Calculated properties

At the PET-MAD-S 1.6 (machine-learned potential) level, LaLu5N6 in C2/m shows a shear modulus (Hill average) of 131.7 GPa, a Young's modulus (Hill average) of 308.0 GPa, a highest zone-centre vibration of the computed cell of 586.0 cm⁻¹, a Poisson's ratio (Hill average) of 0.170, a longitudinal speed of sound in a polycrystal of 5.511 km/s and a transverse speed of sound in a polycrystal of 3.476 km/s.

At the HSE06 level, the (112̄0) face of Ba₂PtCu in R3m (slab thickness = 6.7 Å) shows a calculated band gap of 0.00 eV.

At the MS-PBEl level, Co₂Cu₂Ni in C2/m shows a calculated band gap of 0.00 eV.

At the r2SCANh level, Ba3W2O9 in R-3m shows a calculated widest gap near the Fermi level of 3.944 eV and a calculated gap between filled and empty levels of 3.944 eV.

According to r2SCAN+rVV10, neutral Zn on the Te site in BeZn₂Se₂Te in P3m1 (24-atom cell, chemical potentials of the pure elements) (remark: doubtful: it includes the strain energy of another functional's geometry) has a formation energy of 4.57 eV.

At the PBEsol level, a neutral Tl vacancy in TlO3Cl in R3m (35-atom cell) shows a calculated widest gap near the Fermi level of 4.507 eV and a calculated gap between filled and empty levels of 0.000 eV.

According to PET-MAD-S 1.6 (machine-learned potential), Au replacing Cu in Ca₂Pt₃CuGa₄ in P4̄m2 (1 of 4 replaced) has a substitution energy of -0.48 eV.

According to r2SCAN, a neutral As vacancy (site 1 of 2) in Sc₆SbAs₃S₂ in P1̄ (simulation box of 36 atoms) has a density of states within about 0.4 eV of the Fermi level of 0.383 states/eV per atom.

According to PBEsol, Ba₂Sr₂S₃O in I4/mmm has a shear modulus (Hill average) of 30.21 GPa, a Young's modulus (Hill average) of 76.10 GPa, a highest zone-centre vibration of the computed cell of 318.3 cm⁻¹, a Poisson's ratio (Hill average) of 0.260, a longitudinal speed of sound in a polycrystal of 4.644 km/s and a transverse speed of sound in a polycrystal of 2.646 km/s.

At the PBEsol+SOC level, the (1 1 1) face of CmO₂ in Fm3̄m (slab thickness = 9.3 Å) shows a surface energy of 0.83 J/m2.

At the LDA level, neutral Pt on the Fe site (next to 4 Co and 10 Fe) in Fe₉Co₂Pt in P4/mmm (simulation box of 24 atoms) shows a density of states within about 0.4 eV of the Fermi level of 0.982 states/eV per atom, a spin polarisation near the Fermi level of -33.61 %, a net spin moment of the cell of 52.37 μB and a largest spin moment on one atom of 2.645 μB.

At the AFQMC level, antifluorite K2O in Fm-3m shows a volume of 21.6 Å³/atom. Experimentally, K2O (Fm-3m) has a volume of 22.22 Å³/atom (diffraction).

At the r2SCAN+D3(BJ) level, a sheet of Sb2SeTe2 in C2/m (2 layers) shows a cleavage energy of 0.32 J/m2.

According to HSE06, the (100) surface of YScTe in P4/nmm (8.4 Å film) has a work function of 3.45 eV.

At the OFR2 level, TiW₂Al₉ in Fmmm shows a density of states within about 0.4 eV of the Fermi level of 0.369 states/eV per atom.

At the r2SCAN level, neutral Mg on the Ni site in Mg₄NiCu₂ in R3̄m (simulation box of 28 atoms) shows a mean outward shift of the defect site's first shell of neighbours of 0.065 Å and a largest shift of a host atom of 0.140 Å.